Calculated properties

RPBE predicts that rock-salt rubidium fluoride in Fm-3m has a mean clamped-ion dielectric constant of 1.961, a long-wavelength index of refraction (isotropic average) of 1.400 and an optical birefringence (extraordinary minus ordinary) of 0.000. When it is measured, the electronic permittivity is 1.93 (293 K) and the refractive index is 1.39 (rocksalt, single crystal).